Calculations on Mn2CoAl3 (P4/mmm) (+3% (001) biaxial strain, out-of-plane dimension fixed) with DFT (PBEsol) yield an E_strained − E_unstrained of 23.95 meV per atom and an average in-plane stress (tensile positive) of 9.860 GPa.
With Stillinger-Weber (force field), we obtain for HgZn3Se3Te (Imm2) an average volume per atom of 25 A^3/atom.
Calculations on HfZrCo2Pt2Zn2 (P-4m2) (lattice parameters set to HfZrCo2Ni2Zn2 values) with TM yield a N(E) within ~0.2 eV of E_F of 0.298 states/eV per atom, an electron spin polarization in an energy window around E_F of 81.13 % and a highest spin moment of any atom of 1.021 Bohr magnetons.
With DFT (PBEsol), we obtain for MoPt3Si2 (P4/mmm) a N(E) within ~0.2 eV of E_F of 0.630 states/eV per atom.
With hybrid DFT (HSE06), we obtain for theta-Al2Cu (I4/mcm) (-2.25% uniaxial strain along [100]) (remark: doubtful: the k-mesh, or the interpolation on it, may be too coarse) a N(E) within ~0.2 eV of E_F of 0.295 states/eV per atom.
With DFT (PBEsol), we obtain for Mn5C3 (I4/mcm) (on the lattice of Mn5B3) (remark: doubtful: a control may not isolate what it is meant to, or may not be quite as described) a net magnetization of 0.8 Bohr magnetons per atom.
Calculations on Cs6OSe2 (P-3m1) (at 1.5 gigapascals) with DFT (r2SCAN) yield an average volume per atom of 36 A^3/atom.
With PBEsol+DMFT, we obtain for TiIrSi (Pnma) a largest local d moment surviving at long times in the paramagnet of 0.170 Bohr magnetons, a largest instantaneous d-shell magnetic moment of 1.604 Bohr magnetons and a quasiparticle mass renormalisation of 1.144.
Calculations on zinc selenate (I41/a) with WC (remark: doubtful: it includes the strain energy of another functional's geometry) yield an enthalpy of formation of -0.8 eV atom⁻¹. Measurements on ZnSeO4 (phase not stated) find a formation enthalpy of -664.73 kJ/mol, or -1.1482 eV/atom (298.15 K, solution calorimetry).
With PET-MAD-S 1.6+D3(BJ) (machine-learned potential), we obtain for C7H10N2O2 (P-1) (at 6 gigapascals) an average volume per atom of 7 A^3/atom. Measurements on C7H10N2O2 (P-1) at ambient pressure find a volume of 8.66 Å³/atom (150 K, diffraction).
With PBEsol+SOC, we obtain for Ce3GeN (Pm-3m) a N(E) within ~0.2 eV of E_F of 1.980 states/eV per atom, a highest spin moment of any atom of 0.446 Bohr magnetons and a largest magnitude of the atomic orbital moment μ_L of 0.193 Bohr magnetons.
Calculations on AsFCl2 (Cm) with r2SCAN+D3(BJ) (remark: doubtful: it relaxed to a cell whose proportions differ from the given one's by over 8%) yield a hole effective mass (harmonic mean over directions) of 1.560 mₑ, a Hill shear modulus of 4.00 GPa, a modulus of elasticity (Hill average) of 10.40 GPa and a polycrystalline Poisson's ratio ν (Hill average) of 0.300.
With LAK, we obtain for TaNi6Cd (P4/mmm) a N(E) within ~0.2 eV of E_F of 0.879 states/eV per atom.
Calculations on Sr2In (P-62m) with DFT (r2SCAN) yield a unit-cell edge length a of 9.582 angstrom, a c-axis lattice parameter of 4.558 angstrom, a density of 3.987 g/cm3 and a nearest-neighbor distance averaged over all atoms of 3.540 angstrom.
Calculations on Fe2Mn3Pt2Ni (Pmm2) (ε_biax = -1.5% in the (001) plane) with DFT (r2SCAN) yield a N(E) within ~0.2 eV of E_F of 0.884 states/eV per atom, an electron spin polarization in an energy window around E_F of -21.31 % and a highest spin moment of any atom of 3.422 Bohr magnetons.
With r2SCAN+D3(BJ), we obtain for C2H6S6 (P21/c) a d_avg (S site to first-shell neighbours) of 1.645 angstrom.